First-principles data

| formula | space group | theory | result | observed |
|---|---|---|---|---|
| Sr2BiI | Fd-3m, No. 227 | HSE06 hybrid DFT | calculated smallest valence-to-conduction band separation at the same k-point 1.48 eV | - |
| joegoldsteinite (manganese thiochromite) | - | HSE06 hybrid DFT | calculated smallest valence-to-conduction band separation at the same k-point 2.58 eV | - |
| LaSbSiO6 | P6322, No. 182 | HSE06 hybrid DFT | calculated smallest valence-to-conduction band separation at the same k-point 6.12 eV; calculated fundamental gap including spin–orbit effects 5.83 eV; theoretical density 5.66 g/cm3; ΔE vs. competing phases 34 meV/atom | - |
| Hf6WO6N6 | R-3, No. 148 | HSE06 hybrid DFT | calculated smallest valence-to-conduction band separation at the same k-point 2.96 eV | - |
| Li6LaAs3 | R-3m | HSE06 hybrid DFT | calculated smallest valence-to-conduction band separation at the same k-point 1.46 eV; theoretical density 3.93 g/cm3; ΔE vs. competing phases 10 meV/atom | - |
| cadmium metasilicate | P21/c, No. 14 | HSE06 hybrid DFT | calculated smallest valence-to-conduction band separation at the same k-point 4.53 eV | band gap = 5.1 eV (powder, 10 K, synchrotron UV-VUV luminescence excitation edge) |
| Zn6As2Se3 | I-4m2 | HSE06 hybrid DFT | calculated smallest valence-to-conduction band separation at the same k-point 1.05 eV | - |
| Ca3Al2Ge3O12 | C2, No. 5 | HSE06 hybrid DFT | calculated smallest valence-to-conduction band separation at the same k-point 5.30 eV | Ca3Al2Ge3O12 (garnet, Ia-3d): optical gap = 6.0 eV (approximate, absorption edge near 210 nm, diffuse reflectance) |